BaReN3 (space group Cmcm) was studied in GGA-PBEsol, where its mean atomic volume equals 15.8 Å3/atom.

Within GGA-PBEsol, CaGa₆Li₃Ru₂ (space group R3m, no. 160) is found to have a mean atomic volume of 16.6 Å3/atom.

ordered Ga₀.₂₅In₀.₇₅N (space group Pmn2₁, no. 31) was studied in BEEF-vdW, where its mean atomic volume equals 15.1 Å3/atom.

Within r2SCAN+D3(BJ)-ATM, BaCaLa₂O₅ (space group Immm, no. 71) is found to have a mean atomic volume of 17.1 Å3/atom.

Within GAM, Hf2Zr4Ga3N3 (space group P1) is found to have a mean atomic volume of 16.1 Å3/atom.

MoO₄Sr (space group P2₁/m, no. 11) was studied in GGA-PBEsol, where its mean atomic volume equals 15.1 Å3/atom. Experiment gives MoO4Sr (I41/a) a volume of 14.59 Å³/atom (diffraction).

Within r2SCAN+D3(BJ)-ATM, BrCl₅Na₂Th (space group Cm, no. 8) is found to have a mean atomic volume of 29.5 Å3/atom.

Within optPBE-vdW, Ag3SbS2TeSe (space group P1) is found to have a mean atomic volume of 27.4 Å3/atom.

Within PET-OMat-S+D3(BJ) (machine-learned potential), Cd₂Mg₃Te₆Zn (space group P3m1, no. 156) is found to have a mean atomic volume of 32.8 Å3/atom.

AuGa₄Ru₂ (space group I4/mmm, no. 139) was studied in GGA-PBEsol, where its mean atomic volume equals 15.6 Å3/atom.

Within HSE12, L12 Rh₃V (-0.75% [111] uniaxial strain) is found to have a mean atomic volume of 13.1 Å3/atom. In the lab, unstrained Rh3V (Pm-3m) shows a volume of 13.66 Å³/atom (diffraction).

Within PET-MAD-S 1.6 (machine-learned potential), VAu (space group Pmma) is found to have a mean atomic volume of 15.1 Å3/atom.

Within PET-MAD-S 1.6 (machine-learned potential), AgAuCl₆ (space group R3̄, no. 148) is found to have a mean atomic volume of 24.3 Å3/atom.

Ta3GaC2 (space group P63/mmc) was studied in r2SCAN+SOC, where its mean atomic volume equals 13.1 Å3/atom.

Within LDA, ordered Ga₀.₂₅Al₀.₇₅Sb₀.₂₅As₀.₇₅ (space group R3m, no. 160) (-3.6% [11̄00] uniaxial strain) is found to have a mean atomic volume of 23.2 Å3/atom.

Within PET-OMAD-S (machine-learned potential), AlB₂N₃ (space group Imm2, no. 44) (under 20 GPa) is found to have a mean atomic volume of 6.8 Å3/atom.